Simulation summary

tetragonal NbLaO₄ (space group P4̄m2, No. 115), in the YNbO₄ lattice by revPBE → calculated electronic band gap 1.1 eV; vs expt.: NbLaO4 (C2/c): optical gap 4.35 eV (from a fit that allows for excitons, at an unstated temperature, by diffuse reflectance, on a powder)
trigonal Cd₂SSe (space group P3m1, No. 156) by HSE06@PBE → calculated minimum direct band gap 1.582 eV